orthorhombic perovskite ScAlO$_3$, C$_{O}$ defect (site 1 of 2), C doping level: 4.17%
functional: DD-RSH-CAM
calculated largest spacing between adjacent energy levels near the Fermi level: 3.511 eV
calculated energy separation between the highest filled and lowest empty states: 3.511 eV
total magnetic moment per cell: 2 μ_B
maximum local spin moment: 1.083 μ_B

ZnTe (space group P6$_4$22), Sn$_{Te}$ defect, on 1 of 12 sublattice sites
functional: TM
calculated largest spacing between adjacent energy levels near the Fermi level: 0.494 eV
calculated energy separation between the highest filled and lowest empty states: 0.000 eV
measured: undoped ZnTe (F-43m): band gap = 2.26 eV

rock-salt CdS (space group Fm$\bar{3}$m)
functional: r²SCAN
calculated largest spacing between adjacent energy levels near the Fermi level: 0.729 eV
calculated energy separation between the highest filled and lowest empty states: 0.729 eV
measured: CdS (hexagonal, P63mc): band gap = 2.42 eV

bridgmanite (MgSiO3) (space group Pnma), Co substituting for Mg, 1 in 8
functional: HSE06
calculated largest spacing between adjacent energy levels near the Fermi level: 5.127 eV
calculated energy separation between the highest filled and lowest empty states: 5.127 eV
total magnetic moment per cell: 3 μ_B
maximum local spin moment: 2.643 μ_B
measured: undoped MgSiO3 (enstatite, Pbca): band gap = 8.8 eV (300 K, normal-incidence specular reflectance)